Simulation summary

orthorhombic In$_2$AlAs$_3$(010) surface (Imm2), film thickness 12.6 Å; WC; calculated electronic band gap: 1.0 eV
orthorhombic PtPdSi$_2$ (Pmn2$_1$); DFT (PBE); formation enthalpy: -0.6 eV per atom
brookite (TiO$_2$); MACE-MPA-0 (machine-learned potential); cell volume per atom: 11 Å^3/atom [experiment: volume = 10.72 Å³/atom (diffraction)]
β-Si$_3$N$_4$(0001) surface, film thickness 7.3 Å; DFT (PBE); IP: 5.8 eV
rhombohedral ZrTaC$_2$(11$\bar{2}$0) surface (R$\bar{3}$m), film thickness 9.6 Å; DFT (PBE) (remark: doubtful: it includes the strain energy of another functional's geometry); γ$_{surf}$: 3.3 J m⁻²
Ga6Te3Se2S, sheet; PBE+D3(BJ) (remark: doubtful: it includes the strain energy of another functional's geometry); mixing energy relative to isostructural Ga$_2$TeSe and Ga$_2$TeS sheets: -1.812 meV/atom
monoclinic Ag$_5$PS$_4$ICl (Pm); DFT (PBEsol); cell volume per atom: 22 Å^3/atom
wurtzite CdS (P6$_3$mc), Mn$_\text{Cd}$, 1 out of 18; DFT (PBEsol); total magnetic moment per cell: 5 Bohr magnetons; largest on-site spin moment: 4.497 Bohr magnetons
monoclinic ordered Ta$_{0.4}$Nb$_{0.6}$N (C2); PET-OMat-S (machine-learned potential); lowest q = 0 optical phonon frequency ν$_{opt}$ (minus sign if imaginary): 187.0 1/cm
tetragonal ordered RuGa$_{0.5}$Al$_{0.5}$(110) surface (P4/mmm), film thickness 4.2 Å; WC; N(E) within ~0.2 eV of E$_F$: 1.591 states/eV per atom
ferroelectric NaNO$_2$(110) surface, film thickness 9.1 Å; revTPSS (remark: doubtful: it includes the strain energy of another functional's geometry); γ$_{surf}$: 0.1 J m⁻²
hexagonal CrMoCN(11$\bar{2}$0) surface (P$\bar{6}$m2), film thickness 6.9 Å; DFT (PBEsol) (remark: doubtful); N(E) within ~0.2 eV of E$_F$: 0.642 states/eV per atom
matlockite-type SrFBr(100) surface (P4/nmm), film thickness 6.3 Å; DFT (PBEsol); conduction band minimum below the vacuum level: 1.6 eV
TiAl$_2$, thin film exposing the (001) face, roughly 12 Å in thickness, outermost Al sites occupied by Ge; DFT (PBEsol); work function: 3.9 eV
β-Li2SO4 (P21/c); r2SCAN+D4 (remark: doubtful: it includes the strain energy of another functional's geometry); formation enthalpy: -2.1 eV per atom [experiment: formation enthalpy = -343.33 kcal/mol (β)]
orthorhombic Cs$_2$Te(001) surface (Pnma), film thickness 22.8 Å; DFT (PBEsol); calculated electronic band gap: 1.8 eV [experiment: Cs2Te (Pnma): band gap = 3.2 eV (p-type)]